## Cd2HgSeTe2 [I-4m2]
HSE06 results
calculated smallest direct gap: 0.814 eV

## F5IPb3 [Cmc21], sheared by +3.6% between the [010] and [100] axes
LDA results
calculated smallest direct gap: 3.296 eV

## Sr2ScTaO6 [P4/mmm], +1.8% shear strain between [110] and [001]
PET-OMat-S+D3(BJ) (machine-learned potential) results
E(ε) − E(0): 0.941 meV/atom
σ_shear: 1.247 GPa

## AlInO6Zn3 [R3m], (0001)-plane biaxial strain: -1%
r²SCAN results
calculated band-gap energy: 1.72 eV

## lithium hydroxide (LiOH) [P4/nmm], under uniaxial strain of -0.8% in the [110] direction
PBEsol+D3(BJ)-ATM results
low-frequency dielectric constant: 8.0

## wurtzite indium(III) phosphide
revPBE results
V/N: 27.4 Å^3/atom
measured: InP (F-43m): volume 25.27 Å³/atom (diffraction)

## CaNi5 [P6/mmm], cell parameters taken from CaZn5
LAK results
magnetization M: 0.54 μB per atom

## Hf2MoN3 [P-3m1]
PET-MAD-S 1.6 (machine-learned potential) results
G_VRH: 96.49 GPa
Young's modulus E in the Hill approximation: 255.7 GPa
single-crystal elastic constant C11: 363.3 GPa
single-crystal elastic constant C12: 196.6 GPa
single-crystal elastic constant C13: 172.1 GPa
single-crystal elastic constant C33: 386.1 GPa